DFT results

## Fe4Co6MnPd5 (space group No. 2)
PBEsol results
atomic volume: 12 A^3/atom

## NiAs-type titanium monotelluride, at p = 3 GPa
LDA results
atomic volume: 19 A^3/atom
experiment: TiTe (P63/mmc) at ambient pressure: volume = 20.34 Å³/atom (diffraction)

## Pt2ZnGe2 (space group P-3m1), at 8 GPa
PBEsol results
atomic volume: 16 A^3/atom

## ordered GaSe0.75S0.25 (space group No. 186), ε_[1-100] = +2.4%, uniaxial
MACE-MPA-0+D3(BJ) (machine-learned potential) results
atomic volume: 24 A^3/atom

## Ta3Al (space group No. 123)
MACE-MPA-0 (machine-learned potential) results
atomic volume: 17 A^3/atom

## Pb3MoO6 (space group C2/m), -2% biaxial strain in the (001) plane
HSE06 results
atomic volume: 15 A^3/atom

## AsSb2S4 (space group No. 166)
rVV10 results
atomic volume: 24 A^3/atom

## ordered Hf0.5Ti0.5O2 (space group No. 7)
SevenNet-0 (machine-learned potential) results
atomic volume: 11 A^3/atom

## TaNiGa (space group No. 63)
SevenNet-l3i5 (machine-learned potential) results
atomic volume: 14 A^3/atom

## Al3GaP4S12Se4 (space group P1), +0.5% biaxial strain in the (001) plane
r²SCAN results
atomic volume: 24 A^3/atom

## BaSr3O3 (space group No. 160)
PBEsol results
atomic volume: 27 A^3/atom

## BaSrHgP2 (space group Cmc21)
r²SCAN results
atomic volume: 29 A^3/atom

## ZnYGaSe2Te2 (space group C2)
PBEsol results
atomic volume: 28 A^3/atom

## YbNi2Ge2 (space group No. 139), ε_[001] = -1.5%, uniaxial
PBEsol results
atomic volume: 16 A^3/atom

## Sr2Cu2ZrSe5 (space group No. 12), ε_[010] = +3%, uniaxial
SevenNet-l3i5 (machine-learned potential) results
atomic volume: 24 A^3/atom

## InCuO (space group No. 166)
r²SCAN results
atomic volume: 17 A^3/atom

## FeZn7 (space group No. 225)
r²SCAN results
remark: doubtful
atomic volume: 14 A^3/atom

## PbI4 (space group I-42m)
HSE06+D3 results
atomic volume: 51 A^3/atom

## lanthanum yttrium oxide (LaYO3) (space group No. 148)
r²SCAN results
atomic volume: 16 A^3/atom

## YNiCu (space group Pmma)
TM results
atomic volume: 17 A^3/atom

## Cs5CoSeO2 (space group P4/mmm)
MACE-MPA-0 (machine-learned potential) results
atomic volume: 38 A^3/atom

## PbMg2SeTe2 (space group No. 8)
PBEsol results
atomic volume: 34 A^3/atom

## C10H10F6ClN2P (space group No. 12)
r²SCAN+D3(BJ) results
atomic volume: 11 A^3/atom

## BaRhSi (space group No. 198)
r²SCAN results
atomic volume: 24 A^3/atom

## potassium tetratitanate (K2Ti4O9) (space group No. 12), ε_[010] = +1.2%, uniaxial
HSE06 results
atomic volume: 13 A^3/atom

## alpha-quartz silica
r²SCAN results
atomic volume: 13 A^3/atom
experiment: volume = 12.58 Å³/atom (diffraction)

## Ni2AuZn (space group No. 123)
HISS results
remark: doubtful: the cell isn't fully relaxed
atomic volume: 14 A^3/atom

## HfVS3Te (space group No. 156), +3% (0001) biaxial strain
r²SCAN+rVV10 results
atomic volume: 24 A^3/atom

## La3RuPb (space group No. 221)
SOGGA results
atomic volume: 31 A^3/atom

## HfO2 (space group Pbcn), +0.75% uniaxial strain along [001]
PBEsol results
atomic volume: 12 A^3/atom
experiment: unstrained HfO2 (P21/c): volume = 11.53 Å³/atom (diffraction)

## InGaAs2 (space group P3m1)
GFN1-xTB (tight binding) results
atomic volume: 25 A^3/atom

## C2H4Sb4 (space group Cc)
r²SCAN+D3(BJ) results
atomic volume: 20 A^3/atom